Simulation summary

* AlCu3 [R-3m, rhombohedral]: MACE-MPA-0 (machine-learned potential) formation enthalpy -0.04 eV/atom; vs expt.: AlCu3 (phase not stated): formation enthalpy -16.8 kcal/mol, or -0.182 eV/atom (298 K)
* PPd2SiSr [I4mm, tetragonal], on the lattice of SrPd2GeP: r2SCAN meta-GGA mean density of states in a window of roughly ±0.2 eV centred on EF 0.419 states/eV per atom
* GaO4V [I-4, tetragonal], at 6 GPa: GAM calculated Eg 2.95 eV
* scheelite-type MoO4Sr, +3% biaxial strain in the (100) plane: r2SCAN meta-GGA total energy per atom referenced to zero strain 8.439 meV per atom, average in-plane stress (tensile positive) 2.984 GPa
* CdCs2S2 [Ibam, orthorhombic], +1.6% biaxial strain in the (010) plane: r²SCAN+D3(BJ)-ATM direction-averaged optical dielectric constant 3.732, isotropically averaged refractive index n(λ → ∞) 1.932
* Al3Cu3S2Se4 [Cm, monoclinic]: DFT (PBEsol) calculated Eg 0.00 eV
* BMg3N3 [P63/m, hexagonal]: r2SCAN meta-GGA average electron effective mass 0.33 m₀
* MgO3Si post-perovskite, -2% uniaxial strain along [010]: PET-OMat-S+D3(BJ) (machine-learned potential) atomic volume 8.1 Å^3/atom; vs expt.: unstrained MgO3Si (Pbca): volume 10.42 Å³/atom (diffraction)
* YNi2In [P63/mmc]: SevenNet-0 (machine-learned potential) formation enthalpy -0.43 eV/atom
* B4HfZr [Immm, orthorhombic], on the lattice of HfTaB4: DFT (PBEsol) e-ph coupling constant 0.110, mean free path le of conduction electrons at 300 K 59.50 nm
* MoTa4 [R-3m, rhombohedral], +0.75% uniaxial strain along [11-20]: DFT (PBEsol) mean density of states in a window of roughly ±0.2 eV centred on EF 1.047 states/eV per atom, total energy per atom referenced to zero strain 0.564 meV per atom, axial stress under uniaxial loading (tensile positive) 1.324 GPa
* CuFeNNi2 [P4/mmm, tetragonal]: r2SCAN meta-GGA atomic volume 10.5 Å^3/atom
* BaCdP2Sr [Cmc21, orthorhombic], on the lattice of BaSrZnP2: HSE06 hybrid DFT minimum optical phonon frequency ω_min at the Γ point (imaginary modes negative) 72.01 cm⁻¹
* CO2 [Pnma, orthorhombic], at 2 GPa: rVV10 atomic volume 12.3 Å^3/atom; vs expt.: CO2 (Pa-3) at ambient pressure: volume 14.82 Å³/atom (150 K, diffraction)
* L12-ordered CrPt3, -0.75% biaxial strain in the (001) plane: WC mean density of states in a window of roughly ±0.2 eV centred on EF 1.220 states/eV per atom, spin polarization P close to the Fermi level 57.65 %, highest spin moment of any atom 2.673 Bohr magnetons; vs expt.: unstrained CrPt3 (Pm-3m): ordered moment 2.88 μB (for Cr, polarized neutron diffraction)
* Rh10ScZr [C2/m, monoclinic]: r²SCAN+SOC atomic volume 14.6 Å^3/atom